First-principles data

cubic Rh(001) surface (Fm-3m), 9.6 Å thick film by MACE-MPA-0 (machine-learned potential) → surface energy per unit area 2.4 J/m²
Sb2Te3, freestanding sheet by PBE → electron affinity 4.3 eV
monoclinic Ta3SbN4O4 (Cm) by HSE06@PBE → computed bandgap energy 3.4 eV
monoclinic WMoSSe3 (Cm), freestanding sheet, 2 ML by LDA (remark: doubtful) → me* 0.59 m0
cubic Ti6AlTlN2 (Fm-3m) by PBE → lattice parameter a 8.341 Å
hexagonal WMo3N4 (P-6m2), Cl_N (next to 6 Mo), substitution level 1/16 by PBEsol → density of states within about 0.4 eV of the Fermi energy 0.437 states/eV per atom
rhombohedral NaLaOSe(11-20) surface (R3m), 16.0 Å thick film by PBE0@PBE → computed bandgap energy 3.2 eV
BiSbSe2Te (R3m), sheet, 1 layer by PBEsol+D3(BJ) → computed bandgap energy 0.9 eV [measured: bulk BiSbSe2Te (alloy, R-3m): band gap = 0.26 eV (5 K, onset of infrared transmittance)]
Sn2SiGeO8 (Imm2) by PBEsol → me* 0.23 m0
Mg3ZnO4 (Pm-3m), neutral Zn vacancy, 32-atom cell by HSE06 (remark: doubtful) → net magnetic moment of the simulation cell (spin only) 1.995 μB
tetragonal BiVO4 (P4/nbm) by PBEsol → single-crystal elastic constant C33 226.9 GPa, single-crystal elastic constant C44 54.88 GPa, polycrystalline Poisson's ratio ν (Hill average) 0.341, polycrystalline longitudinal elastic wave velocity vl 5.252 km/s, transverse wave speed cT in a polycrystalline solid 2.582 km/s, Debye temperature from elastic constants 372.2 K
cubic GaNi2Al (Fm-3m), neutral Al_Ni, 32-atom cell, μi = μi(pure element) by PET-OMat-S (machine-learned potential) → E_f 1.5 eV
hexagonal KO (P-62m), N_O (site 1 of 2), substitution level 1/18 by SevenNet-0 (machine-learned potential) → substitutional energy 2.5 eV
Mg2SnS3 (P-3m1), (10-10) surface, 9.8 Å film by PBEsol → ionization energy 4.2 eV
monoclinic YSc2Al2N5 (C2/m) by PBE → ΔHf -1.4 eV atom⁻¹
orthorhombic Si2N2O (Cmc2_1), C_N, substitution level 1/12 by PBE (remark: doubtful) → substitutional energy 3.5 eV
orthorhombic SnMoO5 (Pmc2_1) by PBEsol → directionally averaged hole effective mass (harmonic mean) 3.934 m0, G_VRH 11.70 GPa, Hill-averaged Young's modulus 29.26 GPa, highest Γ-point phonon frequency of the simulation cell 1003 cm^-1, polycrystalline Poisson's ratio ν (Hill average) 0.250, polycrystalline longitudinal elastic wave velocity vl 2.853 km/s
PtPdCo2 (Pmmm), (110) surface, 8.7 Å film by r2SCAN+rVV10 → WF 5.0 eV
Na2Bi2S3Te (Cm), (010) surface, 4.2 Å film by PBE → surface energy per unit area 0.2 J/m²
monoclinic TiPtSe2Te2 (Cm), freestanding sheet, 1 layer thick by LDA → cleavage energy 0.4 J/m²
monoclinic Nb2O5 (P2_1/m), freestanding sheet, 2 ML by HSE06@PBE → ionization energy 10.4 eV [measured: Nb2O5 (phase not stated): ionisation energy = 7.79 eV]
CaZn2P2 (P-3m1), neutral Ca-on-Zn antisite, 30-atom cell, from the pure elements by PET-OMat-S (machine-learned potential) → E_f -0.3 eV
trigonal InGaNSb(11-20) surface (P3m1), 3.9 Å thick film by PBEsol → electron affinity 3.6 eV
RuNi (R-3m), (10-10) surface, 6.0 Å film by PBE → WF 4.8 eV
Cs2Mg2Br3I3 (P-6m2) by PBEsol → me* 0.28 m0
monoclinic Si3Ge (Cc) by PBEsol → mass per unit volume 3.481 g/cm^3, nearest-neighbor distance averaged over all atoms 2.363 Å, lattice parameter a 9.446 Å, lattice parameter b 6.690 Å, c-axis lattice parameter 6.687 Å, β (conventional cell) 134.9 deg
monoclinic TiSi2O6 (C2) by MACE-MPA-0 (machine-learned potential) → enthalpy of mixing ΔH_mix from the P3221 end members SiO2 and TiO2 9.370 meV per atom
monoclinic NbW2Mo (P2/m), Hf_Nb, +1% biaxial strain in the (001) plane (indexed on the ordered cell), 12.5% Hf doping by PBEsol → lattice parameter a 2.772 Å, lattice parameter b 4.544 Å, c-axis lattice parameter 5.223 Å, average bond length at the dopant site (8 nearest neighbors) 2.789 Å, ΔV_atom/V_atom 0.158 %
cubic AgCuNiSn(110) surface (F-43m), 4.4 Å thick film by PBEsol → surface energy per unit area 1.1 J/m²
rhombohedral Sr2N(11-20) surface (R-3m), 5.7 Å thick film by PBEsol → computed bandgap energy 0.0 eV
hexagonal HfRhSi (P-62m) by PBEsol → ΔHf -1.1 eV atom⁻¹
In2GaAl3N6 (Cm), neutral N vacancy (next to 3 Al and 1 Ga), 36-atom cell by PBEsol → mean radial displacement of the defect's first coordination shell (positive outward) 0.051 Å, displacement d_max of the most displaced host atom 0.096 Å